Calculated properties

[HSE06] Cs₃AuCN₂ [No. 47]: calculated smallest direct gap = 2.63 eV
[HSE06] dolomite-type SrSn(BO₃)₂: calculated smallest direct gap = 6.37 eV
[HSE06] Li2ZnMo2N4 [R-3m]: calculated smallest direct gap = 2.40 eV
[HSE06] LaB₂N₃ [No. 193]: calculated smallest direct gap = 2.58 eV
[HSE06] Cd3Zn2(PO4)2 [P21/c]: calculated smallest direct gap = 2.26 eV
[HSE06] Hg₂CdSnF₆ [No. 58]: calculated smallest direct gap = 3.31 eV
[HSE06] NaSbS2 [R-3m]: calculated smallest direct gap = 1.76 eV; vs experimental value: NaSbS2 (alloy, Fm-3m): smallest direct gap = 2.0 eV (film, optical absorption)
[HSE06] KSiBO₄ [No. 33]: calculated smallest direct gap = 6.96 eV
[HSE06] cadmium silicon phosphide chalcopyrite: calculated smallest direct gap = 2.02 eV, ρ_calc = 3.96 g/cm3, energy relative to the most stable decomposition products = -105 meV per atom; vs experimental value: smallest direct gap = 2.65 eV (chalcopyrite, 293 K, thermoreflectance), density = 3.998 g/cm³ (X-ray)
[HSE06] BPS₄ (boron thiophosphate) [No. 23]: calculated smallest direct gap = 3.27 eV; vs experimental value: BPS4 (alloy, Ibam): band gap = 3.3 eV (UV-vis-NIR spectroscopy)
[HSE06] HfAsI [Pmmn]: calculated smallest direct gap = 1.04 eV
[HSE06] NaLiW2N2F8 [C2]: calculated smallest direct gap = 4.30 eV
[r2SCAN] Sr₂TaSbO₆ [No. 7], without spin polarization: calculated smallest direct gap = 2.86 eV
[HSE06] YVO₄ (yttrium orthovanadate) [No. 141]: calculated smallest direct gap = 4.49 eV; vs experimental value: band gap = 3.8 eV (zircon, single crystal, optical absorption and reflectance)
[HSE06] K2Na2BaP2 [R-3m]: calculated smallest direct gap = 1.63 eV
[HSE06] Hg₆(B₃O₆)(BO₃) [No. 146]: calculated smallest direct gap = 4.04 eV
[HSE06] CsOH (cesium hydroxide) [No. 160]: calculated smallest direct gap = 4.97 eV
[HSE06] CsCuO [No. 63]: calculated smallest direct gap = 2.25 eV
[r2SCAN+rVV10] SiOF₂ [No. 62]: calculated smallest direct gap = 7.36 eV
[HSE06] Sr₂TeCl₂ [No. 164]: calculated smallest direct gap = 4.19 eV
[HSE06] CdSe (cadmium selenide) [No. 225]: calculated smallest direct gap = 1.91 eV; vs experimental value: CdSe (wurtzite, P63mc): band gap = 1.73 eV
[HSE06] Li3AgTe2 [P-4m2]: calculated smallest direct gap = 2.64 eV
[HSE06] BaPtI₆ [No. 15]: calculated smallest direct gap = 1.57 eV
[HSE06] TlLaGeS₄ [No. 4]: calculated smallest direct gap = 3.22 eV, calculated fundamental gap including spin–orbit effects = 3.05 eV